PbTa2V2O11 (Cm): calculated and measured properties

### Band gap
| source | value | notes |
|---|---|---|
| DD-r2SCANH with spin-orbit coupling | 4.80 eV | calculated |
| r2SCAN meta-GGA | 3.13 eV | calculated |
| expt. | 2.24 eV | powder, UV-vis diffuse reflectance |